DFT results

W2SSe3 in C2/m
functional: GLLB-SC
computed band gap Eg: 1.45 eV

wolframite-type scandium orthoniobate
functional: PBE
computed band gap Eg: 3.58 eV
observed: band gap = 4.8 eV (monoclinic wolframite-type, powder, UV-vis diffuse reflectance)

AlAs4GaIn2 in Pmm2
functional: PBE0
computed band gap Eg: 1.80 eV

LiNaO6Ta2 in R3
functional: SCAN
computed band gap Eg: 3.79 eV

In3Ga5Se8 in Cm
functional: PBE0@PBE
computed band gap Eg: 1.76 eV

Sb2S3 (diantimony trisulfide) in Pnma, free-standing 2D crystal, 1-layer
functional: PBE0@PBE
computed band gap Eg: 2.44 eV
observed: bulk Sb2S3 (Pnma): band gap = 1.63 eV (300 K, direct)

Si2Sn in I-4m2, (100) surface plane, slab thickness 8.3 Å, H-passivated
functional: SCAN
computed band gap Eg: 1.04 eV

ordered Si0.5Sn0.5 in F-43m, (110) surface plane, slab thickness 8.5 Å, H-passivated
functional: PBEsol
computed band gap Eg: 1.15 eV

KO3Cl phase II in R3m
functional: HSE06@PBE
computed band gap Eg: 6.70 eV
observed: KO3Cl (P21/m): band gap = 8.0 eV (reflection and photoemission yield spectra)

Al3CoTaTi in Amm2, (010) surface plane, t_film = 7.3 Å
functional: LDA
computed band gap Eg: 0.00 eV

Al4As2InP3 in Cm, (010) surface plane, t_film = 4.0 Å
functional: PBE+D3(BJ)
computed band gap Eg: 2.03 eV

rock salt titanium(IV) carbide, (110) surface plane, t_film = 15.3 Å
functional: vdW-DF2
computed band gap Eg: 0.00 eV

cohenite (triiron carbide), (100) surface plane, t_film = 7.5 Å
functional: PBE
computed band gap Eg: 0.00 eV
observed: bulk Fe3C (Pnma): band gap = 0 eV (a metal, no gap)

Al3GaO6 in R3
functional: SCAN
computed band gap Eg: 5.24 eV
observed: Al3GaO6 (alloy, R-3c): band gap = 7.88 eV (film, XPS energy-loss onset)

zinc blende gallium monophosphide, (110) surface plane, t_film = 11.5 Å
functional: LDA
computed band gap Eg: 0.99 eV
observed: GaP (F-43m): band gap = 2.2 eV (p-type)

GaS (gallium monosulfide), free-standing 2D crystal
functional: PBE+D3(BJ)
computed band gap Eg: 2.56 eV

ZB indium monophosphide, (110) surface plane, t_film = 10.4 Å
functional: PBE0@PBE
computed band gap Eg: 2.29 eV
observed: bulk InP (zincblende, F-43m): band gap = 1.34 eV (300 K, direct)

Al2As3In in Imm2
functional: PBEsol+D3(BJ)
computed band gap Eg: 0.82 eV

As2CaCd2 in P-3m1
functional: HSE06@PBE
computed band gap Eg: 0.81 eV

NaH in Fm-3m
functional: PBE
computed band gap Eg: 3.75 eV

HfTe5 (hafnium pentatelluride) in Cmcm, free-standing 2D crystal, 1-layer
functional: PBE
computed band gap Eg: 0.00 eV
observed: bulk HfTe5 (Cmcm): band gap = 0.02 eV (single crystal, Arrhenius fit of resistance)

CGa2S in R3m, (11-20) surface plane, t_film = 8.8 Å
functional: HSE06@PBE
computed band gap Eg: 1.47 eV

ordered Mg0.25Zn0.75Se in P-43m
functional: HSE06@PBE
computed band gap Eg: 2.36 eV

MgSiO3 in C2/m
functional: HSE06@PBE
computed band gap Eg: 6.33 eV
observed: MgSiO3 (enstatite, Pbca): band gap = 8.8 eV (300 K, normal-incidence specular reflectance)